Calculated properties

Q: What does DFT-r2SCAN give for platinum indium sulfide (Pt<sub>3</sub>In<sub>2</sub>S<sub>2</sub>) [R-3m]?
A: The mean atomic volume is 19 Å^3/atom.

Q: What does r2SCAN+D4 give for mercury molybdenum oxide (HgMoO<sub>4</sub>) [I4<sub>1</sub>/a]?
A: The mean atomic volume is 13 Å^3/atom.
As measured, HgMoO4 (C2/c) has a volume of 13.58 Å³/atom (diffraction).

Task: estimate the DFT-r2SCAN result for YOs<sub>2</sub>SiC [Cmcm].
Answer: mean atomic volume 15 Å^3/atom

Q: What does DFT-r2SCAN give for Ba<sub>2</sub>NbO<sub>2</sub>F<sub>5</sub> [Cc]?
A: The mean atomic volume is 16 Å^3/atom.

Task: estimate the HSE06+D3 result for CoSe2Cl2 [P2/m].
Answer: mean atomic volume 21 Å^3/atom

Task: estimate the r2SCAN+rVV10 result for sodium praseodymium bromide (NaPr<sub>2</sub>Br<sub>6</sub>) [P-3].
Answer: mean atomic volume 28 Å^3/atom

Q: What does r2SCAN+rVV10 give for LiLaSn<sub>2</sub> intermetallic [Cmcm]?
A: The mean atomic volume is 25 Å^3/atom.

Task: estimate the DFT-r2SCAN result for cesium lutetium tin oxide (CsLuSn<sub>2</sub>O<sub>6</sub>) [P6<sub>3</sub>/mcm].
Answer: mean atomic volume 20 Å^3/atom

Task: estimate the r2SCAN+rVV10 result for zirconium iridium antimonide (ZrIrSb) [F-43m].
Answer: mean atomic volume 21 Å^3/atom

Task: estimate the r2SCAN+rVV10 result for Ca<sub>4</sub>Bi<sub>2</sub>Te<sub>3</sub>Br<sub>2</sub> [P-3m1].
Answer: mean atomic volume 34 Å^3/atom

Q: What does DFT-r2SCAN give for LiTc<sub>2</sub>Rh<sub>3</sub> intermetallic [Amm2]?
A: The mean atomic volume is 14 Å^3/atom.

Q: What does DFT-HSE06 give for Na<sub>2</sub>Pd(CN)<sub>4</sub> [I4<sub>1</sub>/a]?
A: The mean atomic volume is 18 Å^3/atom.

Task: estimate the DFT-r2SCAN result for CaPdAu2 [P4/mmm].
Answer: mean atomic volume 18 Å^3/atom

Task: estimate the DFT-r2SCAN result for Zr<sub>3</sub>CoIr<sub>2</sub>Sn<sub>3</sub> intermetallic [P-62m].
Answer: mean atomic volume 19 Å^3/atom

Q: What does r2SCAN+rVV10 give for rhenium tin arsenide (ReSnAs) [C2/m]?
A: The mean atomic volume is 18 Å^3/atom.

Task: estimate the DFT-r2SCAN result for AlB2-type YB2 [P6/mmm].
Answer: mean atomic volume 12 Å^3/atom
Experimentally, YB2 (P6/mmm) has a volume of 11.98 Å³/atom (diffraction).

Task: estimate the DFT-r2SCAN result for titanium rhenium germanide (Ti<sub>2</sub>ReGe<sub>2</sub>) [P4/mbm] (no spin).
Answer: mean atomic volume 15 Å^3/atom

Task: estimate the DFT-r2SCAN result for thorium molybdenum carbide (Th<sub>2</sub>MoC<sub>2</sub>) [C2/m].
Answer: mean atomic volume 19 Å^3/atom

Q: What does DFT-r2SCAN give for LiAgCl2 [Pmn21]?
A: The mean atomic volume is 23 Å^3/atom.

Task: estimate the DFT-PBE result for barium iridium boride (BaIr<sub>2</sub>B<sub>2</sub>) [I4/mmm].
Answer: mean atomic volume 18 Å^3/atom

Q: What does r2SCAN+rVV10 give for cesium potassium thorium phosphide (Cs<sub>3</sub>K<sub>2</sub>ThP<sub>3</sub>) [C2/m]?
A: The mean atomic volume is 38 Å^3/atom.

Q: What does DFT-r2SCAN give for ScGaAl2 [P4/mmm]?
A: The mean atomic volume is 17 Å^3/atom.

Q: What does DFT-r2SCAN give for Mg3AgAl3Si2 [P-62m]?
A: The mean atomic volume is 18 Å^3/atom.

Task: estimate the DFT-PBEsol result for AgS2 [Pa-3].
Answer: mean atomic volume 19 Å^3/atom